Formula  Space group  Case  Functional  Remark  Result  measured
In5P3As2  I-4m2  Si substituting for In (site 2 of 3), 10% Si  DFT-PBEsol  -  lattice constant a 4.213 Å; lattice constant c 29.13 Å; mean distance from the doped site to its 4 nearest neighbours 2.347 Å; change in volume per atom -2.229 %  -
ScNbB2  Pmn21  (100) surface, 9.5 Å film  DFT-PBE  -  surface energy 2.50 J/m2  -
rhombohedral elemental bismuth(11-20) slab  R-3m, No. 166  11.5 Å thick  DFT-PBE  -  work function 4.22 eV  Bi (R-3m): work function = 4.22 eV (relatively uncertain, photoemission)
tetragonal Ni3Fe  I4/mmm, No. 139  Pt atom occupying a Fe lattice site, sublattice concentration 1/8  DFT-PBE  -  density of states within about 0.4 eV of the Fermi level 1.034 states/eV per atom; spin polarisation near the Fermi level -57.54 %; net spin moment of the cell 34.8 μB; largest spin moment on one atom 2.910 μB  -
orthorhombic MgZnCd2O4  Amm2, No. 38  -  DFT (LDA)  -  mean electron effective mass 0.10 m_e  -
tetragonal ZrVSi  P4/nmm, No. 129  neutral vacant Si site, supercell of 24 atoms  DFT-PBE  -  density of states within about 0.4 eV of the Fermi level 0.741 states/eV per atom  -
tetragonal BaSrTiO4  I4mm, No. 107  neutral vacant O site (site 1 of 3), supercell of 35 atoms  LDA+U  doubtful: the moment doesn't fit the electron count, so bands are partly filled on this k-mesh  net spin moment of the cell 1.773 μB; largest spin moment on one atom 0.306 μB  -
monoclinic dialuminum triselenide(010) slab  Cc, No. 9  13.4 Å thick  PBEsol+D3  -  electron affinity 4.09 eV  -
bcc Fe  Im-3m  (110) surface, 13.8 Å film  MEAM (force field)  -  surface energy 2.35 J/m2  Fe (Im-3m): mean surface energy = 2.1 J/m² (generally measured just below the melting point)
hexagonal BaPtSb  P-6m2, No. 187  -  DFT-PBE  doubtful  density of states within about 0.4 eV of the Fermi level 0.561 states/eV per atom  -
MoSi3C4  P3m1  (11-20) surface, 4.6 Å film  DFT-PBEsol  -  work function 4.88 eV  -
rhombohedral HgZnS2(11-20) slab  R3m, No. 160  4.0 Å thick  HSE06@PBE  -  ionization energy 6.66 eV  -
RuMnO4  Cmmm  (010) surface, 6.4 Å film  DFT-PBE  doubtful  mean distance to the nearest neighbour 1.902 Å; distance between the film's outermost nuclei 5.960 Å; shortest distance between two atoms 1.863 Å  -
fcc nickel monohydride(001) slab  -  7.4 Å thick  PW91  -  calculated band gap 0.00 eV  -
NbW2MoSi8  Cmmm  (010) surface, 4.0 Å film  DFT (r2SCAN)  -  work function 4.51 eV  -
tetragonal Ta2NbC3  I4/mmm, No. 139  -  DFT-PBEsol  -  formation energy -0.66 eV/atom  -
orthorhombic CoNiSi4  Pmmn, No. 59  Ru atom occupying a Co lattice site, sublattice concentration 1/4  LAK  doubtful: it includes the strain energy of another functional's geometry  substitution energy 0.15 eV  -
scheelite lanthanum orthoniobate(001) slab  -  11.7 Å thick  DFT-PBE  -  calculated smallest direct gap 4.017 eV  bulk LaNbO4 (monoclinic fergusonite, C2/c): band gap = 4.35 eV (powder, UV-vis diffuse reflectance)
monoclinic HfCoNiSi2  C2/m, No. 12  neutral antisite Co on the Hf sublattice, 30-atom host supercell, chemical potentials taken from the elemental phases  DFT (r2SCAN)  -  formation energy 3.38 eV  -
c-boron nitride(110) slab  -  5.1 Å thick  revTPSS  -  electron affinity 3.92 eV  BN (cubic, F-43m): electron affinity = -0.3 eV
HfZrTiSiO8  I-4m2  -  DFT (LDA)  doubtful: it includes the strain energy of another functional's geometry  formation energy -3.55 eV/atom  -
tetragonal LaAlSi  I41md, No. 109  neutral antisite Si on the Al sublattice, 30-atom host supercell, chemical potentials taken from the elemental phases  MS2  doubtful: it includes the strain energy of another functional's geometry  formation energy 0.58 eV  -
alpha-quartz silicon(IV) oxide(0001) slab  P3221, No. 154  7.3 Å thick  LAK  doubtful: it includes the strain energy of another functional's geometry  surface energy 2.61 J/m2  SiO2 (quartz, P3121): mean surface energy = 0.78 J/m² (powder)
monoclinic SnGeSSe  Pm, No. 6  -  optB86b-vdW  -  calculated smallest direct gap 0.873 eV  -